First-principles data

Sr2ScTaO6 (space group I4/m, tetragonal) by r2SCAN -> formation energy from the elements -3.5 eV atom⁻¹
BaRhO6I (space group P312, trigonal), +6.75% shear, axes [11-20] and [0001] by PBEsol+DMFT -> largest paramagnetic-state d-shell local moment at long times 0.000 μ_B, largest instantaneous d-shell moment m_inst 1.048 μ_B
Mo2TiSi3 (space group Amm2), -0.75% uniaxial strain along [010] by PBEsol -> volume 14 Å³/atom
YSeO3F (space group P21/m, monoclinic), uniaxial strain ∥ [100]: +1.5% by G0W0+BSE -> binding energy E_b of the lowest-energy direct exciton 1.573 eV, E_X (lowest bright state) 5.163 eV, n(589 nm) with excitonic effects 1.754
Ti3Cu (space group P4/mmm, tetragonal) by PBEsol -> volume 15 Å³/atom; vs experiment: volume 15.53 Å³/atom (diffraction)
NbNi2In (space group Fm-3m, cubic) by HSE06 -> volume 14 Å³/atom
NiPd2O4 (space group Cmmm, orthorhombic) by r2SCAN+rVV10 -> D(E) averaged from about 0.4 eV below to about 0.4 eV above E_F 0.594 states/eV per atom
KRbCaZn2Se4 (space group Cm, monoclinic) by optB88-vdW (remark: doubtful) -> directional harmonic mean hole mass ⟨1/m_h*⟩⁻¹ 0.761 m₀
Mg3NSb (space group Pm-3m), +0.8% biaxial strain in the (001) plane by r2SCAN -> strain energy 1.102 meV atom⁻¹, average in-plane normal stress (+ tensile, − compressive) 1.385 GPa
Al4P2AsSb (space group Amm2), +1.5% biaxial strain in the (001) plane by PBEsol (remark: without LO-TO splitting) -> highest phonon wavenumber at q = 0 (without LO–TO splitting) 402 cm⁻¹
Pb2ZnSe3 (space group Cc, monoclinic), using the Cd2ZnSe3 cell parameters by SevenNet-0 (machine-learned potential) (remark: without LO-TO splitting) -> highest phonon wavenumber at q = 0 (without LO–TO splitting) 229 cm⁻¹
ScMnFe2Co2 (space group Imm2, orthorhombic) by r2SCAN+rVV10 -> formation energy from the elements -0.2 eV atom⁻¹